{"formula": "rock-salt ZrN", "xc": "r2SCAN", "density of states within about 0.2 eV of the Fermi level [states/eV per atom]": 0.323, "mean Fermi velocity [10⁵ m/s]": 10.48}
{"formula": "D019 Fe₃Ge", "xc": "PBEsol", "density of states within about 0.2 eV of the Fermi level [states/eV per atom]": 0.678, "spin polarisation near the Fermi level [%]": -30.82, "largest spin moment on one atom [μB]": 2.165, "experiment": "ordered moment = 2 μB (hexagonal kagome, Mn3Sn type, for Fe)"}
{"formula": "TiCo", "sg": "P6̄m2, No. 187", "xc": "PBE", "density of states within about 0.2 eV of the Fermi level [states/eV per atom]": 1.409, "mean Fermi velocity [10⁵ m/s]": 2.165}
{"formula": "TiTa₂Nb₂Ru₅", "sg": "P4/mmm, No. 123", "case": "+3% (001) biaxial strain, out-of-plane dimension fixed", "xc": "LDA", "density of states within about 0.2 eV of the Fermi level [states/eV per atom]": 1.039}
{"formula": "HfWZn6", "sg": "P4/mmm", "xc": "PBE", "density of states within about 0.2 eV of the Fermi level [states/eV per atom]": 0.281}
{"formula": "Pd2Si", "sg": "P63/mmc", "case": "at 6 GPa", "xc": "r2SCAN", "density of states within about 0.2 eV of the Fermi level [states/eV per atom]": 0.417}
{"formula": "HfWC2", "sg": "P4/mmm", "case": "on the lattice of HfTaC2", "xc": "PBEsol", "density of states within about 0.2 eV of the Fermi level [states/eV per atom]": 0.366, "mean Fermi velocity [10⁵ m/s]": 7.510, "shear modulus (Hill average) [GPa]": 190.9, "Young's modulus (Hill average) [GPa]": 463.5, "elastic constant C11 [GPa]": 499.0, "elastic constant C12 [GPa]": 209.6}
{"formula": "Mo₂As₃", "sg": "C2/m, No. 12", "xc": "PBEsol", "density of states within about 0.2 eV of the Fermi level [states/eV per atom]": 0.399}
{"formula": "TiS₂", "sg": "P3̄m1, No. 164", "case": "under biaxial strain of +3% in the (0001) plane", "xc": "LDA", "remark": "doubtful", "density of states within about 0.2 eV of the Fermi level [states/eV per atom]": 0.179}
{"formula": "HfSnSe4", "case": "sheet", "xc": "LDA", "density of states within about 0.2 eV of the Fermi level [states/eV per atom]": 0.218}
{"formula": "TaLi₂", "sg": "Cmmm, No. 65", "xc": "PBEsol", "density of states within about 0.2 eV of the Fermi level [states/eV per atom]": 0.533}
{"formula": "MnIrGa₂", "sg": "P4/mmm, No. 123", "case": "-0.5% uniaxial deformation along [100]", "xc": "PBEsol", "density of states within about 0.2 eV of the Fermi level [states/eV per atom]": 0.383, "mean Fermi velocity [10⁵ m/s]": 5.678, "spin polarisation near the Fermi level [%]": -12.84, "largest spin moment on one atom [μB]": 2.390, "energy relative to the unstrained cell [meV/atom]": 0.224, "uniaxial stress, positive in tension [GPa]": -1.056}